According to r²SCAN, MgCu2SbS4 (I-42m) has a cell length a of 5.577 Å and a c of 10.96 Å.
According to rVV10, TiS3 (P21/m) has a cell length a of 5.049 Å, a lattice constant b of 3.440 Å and a c of 8.869 Å. As measured, TiS3 (P21/m) has a = 4.968, b = 3.401, c = 8.81 Å (295 K, powder X-ray diffraction, on the paper's own axes).
According to r²SCAN, a Sn atom occupying a Sb lattice site (site 3 of 3) in GaBPSb (Cm, monoclinic) (1 in every 6 substituted) has a cell length a of 19.60 Å, a lattice constant b of 3.711 Å, a c of 6.631 Å, an average distance from the dopant site to its 3 nearest neighbors of 2.292 Å and a relative change in volume per atom of -0.469 %.
According to r²SCAN, Cs2Tl3Br5 (C2/m) has a cell length a of 17.52 Å, a lattice constant b of 4.781 Å and a c of 12.46 Å.
According to r²SCAN, a S atom occupying a Se lattice site in Zr5Sb3Se (P63/mcm, hexagonal) (1 in every 4 substituted) has a cell length a of 8.526 Å, a c of 6.126 Å, an average distance from the dopant site to its 6 nearest neighbors of 2.612 Å and a relative change in volume per atom of -0.577 %.
According to r²SCAN, NaLi2BiBr6 (R3, rhombohedral) has a cell length a of 7.104 Å and a c of 19.39 Å.
At the r²SCAN level, an Al atom occupying a Sn lattice site (site 1 of 3) in Fe5Sn7 (I4mm, tetragonal) (1 in every 21 substituted) shows a cell length a of 8.478 Å, a c of 6.499 Å, an average distance from the dopant site to its 5 nearest neighbors of 2.665 Å and a relative change in volume per atom of -1.212 %.
According to r²SCAN, Y4GaN3 (P63/mmc) has a cell length a of 3.483 Å and a c of 26.19 Å.
According to rev-vdW-DF2, As2O3 (C2, monoclinic) has a cell length a of 8.488 Å, a lattice constant b of 4.512 Å, a c of 5.250 Å, a density ρ of 3.845 g/cm³, a ⟨d_NN⟩ of 1.807 Å and an angle between the a and c axes of the conventional cell of 121.8 °. Experiment gives As2O3 (phase not stated) a density of 3.865 g/cm³ (289 K, specific gravity 60/60 F).
According to r²SCAN, a Sn atom occupying a Hf lattice site in HfZrNbN3 (P-6m2, hexagonal) (1 in every 8 substituted) has a cell length a of 3.102 Å, a c of 16.60 Å, an average distance from the dopant site to its 6 nearest neighbors of 2.389 Å and a relative change in volume per atom of 1.014 %.
At the r²SCAN level, InGa4Al2P7 (R3m) shows a cell length a of 3.903 Å and a c of 67.13 Å.
According to r²SCAN, La2Pt4AlSi3 (C222) has a cell length a of 6.067 Å, a lattice constant b of 6.078 Å and a c of 10.05 Å.
At the r²SCAN level, a F atom occupying an O lattice site (next to 1 Nb and 2 Ru) in RuNbO4 (P-421m, tetragonal) (1 in every 16 substituted) shows a cell length a of 4.817 Å, a c of 5.802 Å, an average distance from the dopant site to its 3 nearest neighbors of 2.112 Å and a relative change in volume per atom of 1.331 %.
According to r²SCAN, a Ni atom occupying an Ir lattice site in Mg5IrPd4 (P4/mmm, tetragonal) (1 in every 4 substituted) has a cell length a of 3.169 Å, a c of 15.34 Å, an average distance from the dopant site to its 8 nearest neighbors of 2.680 Å and a relative change in volume per atom of -0.300 %.
According to r²SCAN, a Zn atom occupying a Fe lattice site in LiLa2FeO6 (R-3, rhombohedral) (1 in every 4 substituted) (remark: not the ground state) has a cell length a of 5.502 Å, a c of 13.00 Å, an average distance from the dopant site to its 6 nearest neighbors of 1.954 Å and a relative change in volume per atom of 1.304 %.
At the r²SCAN level, Ti5Ru4Al (P4/mmm, tetragonal) shows a cell length a of 3.083 Å and a c of 15.47 Å.
According to r²SCAN, CSi7 (C2/m, monoclinic) (remark: doubtful: the cells may differ in a second way, such as a distortion that only some of them made, so their differences needn't come from the stated change) has a cell length a of 8.482 Å, a lattice constant b of 4.794 Å and a c of 8.308 Å.
At the r²SCAN level, a S atom occupying an O lattice site (next to 3 Ni) in Ni3Zn2O8 (C2/m, monoclinic) (S doping level: 12.5%) shows a cell length a of 9.059 Å, a lattice constant b of 5.772 Å, a c of 5.214 Å, an average distance from the dopant site to its 3 nearest neighbors of 2.020 Å and a relative change in volume per atom of 5.415 %.
At the HSE level, KBiSeTe (R3m, rhombohedral) shows a cell length a of 4.408 Å, a c of 24.05 Å, a density ρ of 5.598 g/cm³, a ⟨d_NN⟩ of 3.105 Å and a min. internuclear distance of 2.995 Å.
According to GGA-PBEsol, MgIn6Sn2 (P-3m1) has a cell length a of 5.171 Å, a c of 9.889 Å, a density ρ of 6.894 g/cm³, a ⟨d_NN⟩ of 3.138 Å and a min. internuclear distance of 3.078 Å.
At the GGA-PBEsol level, Pd substituting for Rh in Rh2NiSn (Fm-3m) (1 in 16) shows a cell length a of 6.112 Å, an average distance from the dopant site to its 8 nearest neighbors of 2.654 Å and a relative change in volume per atom of 0.223 %.
At the r²SCAN level, a Bi atom occupying a Te lattice site in Cu2CdGeTe4 (I-42m, tetragonal) (Bi doping level: 3.12%) shows a cell length a of 6.182 Å, a c of 12.02 Å, an average distance from the dopant site to its 4 nearest neighbors of 2.695 Å and a relative change in volume per atom of 0.175 %.
According to r²SCAN, Zr3RuZn2 (P4/mmm, tetragonal) has a cell length a of 3.298 Å, a c of 9.920 Å, a density ρ of 7.780 g/cm³, a ⟨d_NN⟩ of 2.848 Å and a Zn–neighbour distance averaged over the 8 closest atoms of 2.874 Å.
According to r²SCAN, a Hg atom occupying an In lattice site (site 2 of 2) in Zn3In2Se6 (R3, rhombohedral) (1 in every 6 substituted) has a cell length a of 6.981 Å, a c of 20.00 Å, an average distance from the dopant site to its 4 nearest neighbors of 2.658 Å and a relative change in volume per atom of -0.621 %.